Crystal  Symmetry  Theory  Mean high-frequency relative permittivity  Long-wavelength refractive index n_∞ averaged over polarisation directions  experimental value
alpha-cadmium diphosphide  -  HLE16  7.154  2.675  CdP2 (P43212): refractive index 3.422 (single crystal, at 632.8 nm, in the basal plane, 293 K); CdP2 (tetragonal): electronic permittivity 8.1 (single crystal, in the basal plane, 300 K, infrared reflectivity oscillator fit)
MgSeTe2Zn2  Imm2  r²SCAN  6.435  2.537  -